Compound	Method	Atomic volume [Å^3/atom]	experiment
NaCl-type calcium telluride	vdW-DF3-opt2	31.6	volume 31.93 Å³/atom (diffraction)